| formula | symmetry | system | measured | method | remark | result |
|---|---|---|---|---|---|---|
| Mn2GaAlIn2 | P4mm, #99 | - | - | LDA | not the ground state; doubtful: it includes the strain energy of another functional's geometry | heat of formation 0.09 eV per atom |
| tetramanganese nitride (Mn4N) | Pm-3m, #221 | +1.2% isotropic strain within the (111) plane | unstrained Mn4N (Pm-3m): density = 6.789 g/cm³ (X-ray density); unstrained Mn4N (perovskite, Pm-3m): a = 3.871 Å (293 K) | PBEsol | - | lattice parameter along the a axis 3.704 Å; volumetric mass density 7.638 g/cm^3; avg. NN distance r_NN 2.002 Å; shortest bond length from Mn to its first coordination sphere 1.852 Å; largest Mn–ligand distance in the first coordination shell 2.637 Å; ε_zz (z normal to the (111) plane) -0.850 % |
| Co2NiSi6 | I4/mmm, #139 | - | - | r²SCAN | - | density of states within about 0.2 eV of the Fermi energy 0.234 states/eV per atom |
| GeSi2 | Imm2 | +1.6% biaxial strain in the (001) plane | - | PBEsol | - | cell volume per atom 21.2 A^3/atom |
| Hf4Pt3NiGe4 | R3m | on the lattice of Ti4Pt3NiGe4 | - | optB88-vdW | - | CBM effective mass 1.17 m0 |
| Li2TaNbO6 | R3, #146 | - | - | revPBE | doubtful: it includes the strain energy of another functional's geometry | heat of formation -2.49 eV per atom |
| ZnGePSb | Pmm2, #25 | fixed ZnSiPSb cell | - | revPBE | doubtful | density of states within about 0.2 eV of the Fermi energy 0.167 states/eV per atom |
| tetragonal perovskite SrTaNO2 | - | under biaxial strain of +4.5% in the (100) plane, other dimensions fixed | unstrained SrTaNO2 (tetragonal perovskite, I4/mcm): band gap = 2.1 eV (powder, diffuse reflectance) | HSE06+D3(BJ) | - | calculated minimum direct band gap 1.851 eV |
| CaPd2Si2 | I4/mmm, #139 | fixed EuPd2Si2 cell | - | PW91 | - | calculated energy band gap 0.00 eV |
| PbZnSSe | P3m1 | - | - | PBE | - | hole effective mass m_h* harmonically averaged over directions 0.810 m0 |
| LuGaO3 | P63cm, #185 | - | - | r²SCAN | - | elastic constant C44 115.3 GPa; Poisson's ratio (Voigt–Reuss–Hill average) 0.297; aggregate compressional wave velocity V_P 6.043 km/s; S-wave velocity of the polycrystalline material 3.250 km/s; Debye temperature derived from elastic moduli 474.4 K |
| silver sulfide (Ag2S) | Fm-3m, #225 | - | Ag2S (P21/c): volume = 18.95 Å³/atom (diffraction) | rSCAN | - | cell volume per atom 19.7 A^3/atom |
| Ni2SO | P4/mmm, #123 | - | - | PBEsol | doubtful | heat of formation -0.29 eV per atom |
| Pt3Zn3Sn2 | Pmm2 | -0.8% uniaxial strain along [100] | - | PBEsol | - | cell volume per atom 16.9 A^3/atom |
| H2InTiO4 | Pm, #6 | - | - | PBE | - | average distance from the Ti site to its 6 nearest neighbors 2.096 Å |
| TaNbSb2 | Imm2, #44 | - | - | PET-OMAD-S (machine-learned potential) | - | heat of formation -0.13 eV per atom |
| HfTiSi2 | P21/m, #11 | -1.6% uniaxial strain parallel to [100] | - | PET-OMAD-S (machine-learned potential) | - | energy relative to the unstrained structure 3.428 meV per atom; uniaxial stress (tension positive) -4.464 GPa |
| copper thiochromite (CuCr2S4) | P2/m, #10 | - | - | PBE | - | volumetric mass density 4.223 g/cm^3; avg. NN distance r_NN 2.389 Å; lattice parameter along the a axis 5.677 Å; unit-cell edge length b 3.468 Å; c-axis lattice parameter 5.914 Å; β angle of the conventional unit cell 92.63 ° |
| tantalum phosphide (TaP) | I41md, #109 | - | - | r²SCAN | - | cell volume per atom 15.8 A^3/atom |
| ZrTiBr3Cl3 | P31m, #157 | - | - | PBE | - | density of states within about 0.2 eV of the Fermi energy 0.534 states/eV per atom; spin polarization P close to the Fermi level 80.46 %; largest local magnetic moment (spin contribution) 0.294 μB |
| Co2GeSi | P21, #4 | - | - | PBEsol | - | volumetric mass density 8.084 g/cm^3; avg. NN distance r_NN 2.320 Å; lattice parameter along the a axis 4.474 Å; unit-cell edge length b 4.476 Å; c-axis lattice parameter 4.485 Å; β angle of the conventional unit cell 90.55 ° |
| NbTaZr2Si4 | Pmmm, #47 | - | - | PBE | doubtful: it includes the strain energy of another functional's geometry | heat of formation -0.41 eV per atom |
| PbCl2-type calcium fluoride | - | - | CaF2 (Fm-3m): smallest direct gap = 12.1 eV (far-UV reflectance) | GW (G0W0 from PBE) | - | calculated minimum direct band gap 11.09 eV |
| GeSiO4 | I-4 | - | - | PBE | - | elastic constant C33 66.51 GPa; elastic constant C44 23.94 GPa; Poisson's ratio (Voigt–Reuss–Hill average) 0.166; aggregate compressional wave velocity V_P 4.617 km/s; S-wave velocity of the polycrystalline material 2.921 km/s; Debye temperature derived from elastic moduli 380.4 K |